Computed values

Task: estimate the PBE result for rhombohedral HfTaN₂ (R3m) (remark: doubtful: it includes the strain energy of another functional's geometry).
Answer: heat of formation -1.02 eV per atom

Task: estimate the r2SCAN result for monoclinic W₃Mo₂Si₁₀ (C2/m).
Answer: cell volume per atom 13.4 Å3/atom

Task: estimate the GFN1-xTB (tight binding) result for Ga4Al2P3As3 (Cm) (+3% uniaxial strain along [010]).
Answer: E_strained − E_unstrained 5.442 meV/atom and stress along the uniaxial loading direction (positive for tension) 2.533 GPa

Q: What does PET-OMAD-S+D3(BJ) (machine-learned potential) give for Y2Sc3AlN6 (C2/m)?
A: The heat of formation is -1.91 eV per atom.

Task: estimate the r2SCAN+rVV10+SOC result for trigonal TiPI (P3m1) (at 1 GPa).
Answer: cell volume per atom 23.9 Å3/atom

Q: What does HSE06 give for an atomically thin sheet of TiSnSe₄ (remark: doubtful: this k-mesh is coarse for a metal)?
A: The electron work function is 5.77 eV.

Q: What does PBE give for ZnSnSe2 (Pm)?
A: The effective mass of electrons is 0.26 m0.

Task: estimate the SevenNet-l3i5 (machine-learned potential) result for monoclinic ScAlO₃ (Cm).
Answer: cell volume per atom 10.8 Å3/atom
In experiments on ScAlO3 (Pnma), the volume is 9.30 Å³/atom (293 K, diffraction).